Computed values

We ran PBE+D3(BJ) on Ti₄S₇Te (space group Pm, no. 6) (+2% biaxial strain parallel to (001)) and found that its strain energy per atom is 7.018 meV per atom and its average in-plane stress (σ_xx + σ_yy)/2 (tensile > 0) is 2.950 GPa. We ran PBE0 on titanium orthosilicate (space group F-43m, no. 216) (at 4 GPa) and found that its theoretical lowest direct band-gap energy E_dir is 7.008 eV. When Zn2HgTe3 (space group I-4m2) is calculated with DFT (PBEsol), the D_calc is 6.577 g/cm^3, the mean nearest-neighbour (NN) spacing is 2.666 Å, the lattice parameter a is 4.387 Å, the length of lattice vector c is 18.74 Å and the average Zn-site bond length (4 nearest neighbors) is 2.642 Å. We ran DFT (PBE) on Pd₃Ni₃GeSi₂ (space group P-6, no. 174) (+0.5% biaxial strain parallel to (0001)) and found that its cell volume per atom is 13 Å³ per atom. When B2 CoFe (space group Pm-3m) is calculated with DFT (PBE) (remark: without LO-TO splitting), the top zone-centre optical mode is 240 cm^-1. We ran PET-OMat-S (machine-learned potential) on silica (space group C2/m, no. 12) and found that its cell volume per atom is 9 Å³ per atom. Experiment gives SiO2 (P3121) a volume of 12.56 Å³/atom (diffraction). We ran MACE-MPA-0 (machine-learned potential) on NbMoCo₄ (space group F-43m, no. 216) (+1% strain applied along the [111] axis) and found that its strain energy per atom is 0.655 meV per atom and its uniaxial stress (tension positive) is 1.611 GPa. When GeSi₃ (space group Cmcm, no. 63) (uniaxial ε_[001] = +4.5%, ε_⊥ = 0) is calculated with DFT (r2SCAN), the mean nearest-neighbour (NN) spacing is 2.379 Å, the shortest Ge nearest-neighbour distance is 2.422 Å and the largest Ge–ligand distance in the first coordination shell is 2.450 Å. We ran Stillinger-Weber (force field) on Cd2ZnS2Se (space group P3m1) (+1.5% biaxial strain in the (0001) plane) and found that its cell volume per atom is 25 Å³ per atom. When CoCu3Al3 (space group Imm2) is calculated with MACE-MPA-0 (machine-learned potential), the ΔE_f is -0.2 eV/atom. We ran DFT (PBEsol) on CaZrNi₄Ge₄ (space group C2/m, no. 12) (+0.5% biaxial strain parallel to (100)) and found that its N(E) within ~0.2 eV of E_F is 0.686 states/eV per atom, its strain energy per atom is 0.227 meV per atom and its average in-plane stress (σ_xx + σ_yy)/2 (tensile > 0) is 0.696 GPa. When LiSr₂InSb₂ (space group Pmn2₁, no. 31) is calculated with DFT (PBE), the largest Li–ligand distance in the first coordination shell is 2.877 Å. When cotunnite hafnium oxide (+1% biaxial strain parallel to (010)) is calculated with DFT (PBE), the strain energy per atom is 2.718 meV per atom and the average in-plane stress (σ_xx + σ_yy)/2 (tensile > 0) is 4.658 GPa. When a two-dimensional crystal of MgZnPI (+1% in-plane uniaxial strain perpendicular to the shortest lattice vector) is calculated with MACE-MPA-0+D3(BJ) (machine-learned potential), the strain energy per atom is 0.399 meV per atom and the in-plane uniaxial stress (+ tensile, − compressive) is 0.365 N/m. We ran HSE06@PBE on orthorhombic SiS2 (space group Ibam) and found that its theoretical E_gap is 3.7 eV. We ran DFT (PBE) on K₅LiSe₃ (space group P-62m, no. 189) (remark: doubtful) and found that its orientationally averaged effective hole mass (harmonic average) is 2.649 m₀. When InAl₇N₈ (space group P3m1, no. 156) (+2% biaxial strain parallel to (10-10)) is calculated with DFT (PBEsol), the average electron effective mass is 0.43 m₀. We ran DFT (r2SCAN) on CsCl-type ruthenium monosilicide (space group Pm-3m, no. 221) and found that its N(E) within ~0.2 eV of E_F is 0.111 states/eV per atom. We ran rSCAN on half-Heusler titanium nickel tin and found that its K_0 is 138 GPa. Experiment gives TiNiSn (F-43m) a bulk modulus of 124.9 GPa. We ran PET-OMat-S (machine-learned potential) on Ti2NiSn (space group Ama2) and found that its K_0 is 115 GPa. When Sc2PbSnO6 (space group R-3) is calculated with SevenNet-l3i5 (machine-learned potential), the K_0 is 114 GPa. We ran DFT (PBEsol) on Cs₂CdS₂O₆ (space group R-3m, no. 166) and found that its lowest zone-center optical phonon frequency (negative if imaginary) is 76.01 cm^-1. When InMnZrF₇ (space group Cmcm, no. 63) is calculated with DFT (r2SCAN), the maximum atom-resolved spin moment is 4.640 μB. When strontium nitride chloride (space group R-3m, no. 166) (+2% biaxial strain parallel to (0001)) is calculated with CHGNet 0.3.0+D3(BJ) (machine-learned potential), the strain energy per atom is 4.636 meV per atom and the average in-plane stress (σ_xx + σ_yy)/2 (tensile > 0) is 1.537 GPa. When CeHf3Si4 (space group Pm) is calculated with r²SCAN+rVV10, the theoretical E_gap is 0.0 eV. We ran DFT (PBEsol) on CaGeCS (space group Pmm2, no. 25) and found that its ΔE_f is -0.1 eV/atom. We ran PET-OMAD-S (machine-learned potential) on greenockite (cadmium sulfide) and found that its cell volume per atom is 25 Å³ per atom. When CdS (P63mc) is measured, the volume is 25.12 Å³/atom (diffraction). We ran PET-OMAD-S+D3(BJ) (machine-learned potential) on MoSSe (space group P-6m2) (at 2 GPa) and found that its cell volume per atom is 17 Å³ per atom. When SrCaZr₂O₆ (space group Cmmm, no. 65) is calculated with hybrid DFT (HSE06), the theoretical lowest direct band-gap energy E_dir is 4.954 eV. When 2H-WSe2 (space group P63/mmc) (-2.4% biaxial strain in the (0001) plane) is calculated with GFN1-xTB (tight binding), the theoretical E_gap is 1.3 eV. Experimentally, unstrained WSe2 (2H, P63/mmc) has a band gap of 1.2 eV (bulk, indirect). When Ta₄Nb₂C₃N₃ (space group P-62m, no. 189) is calculated with DFT (PBEsol), the cell volume per atom is 11 Å³ per atom. We ran PET-MAD-S 1.6 (machine-learned potential) on SnGe (space group P6₃mc, no. 186) and found that its total energy with respect to the P2 structure is -253.9 meV per atom.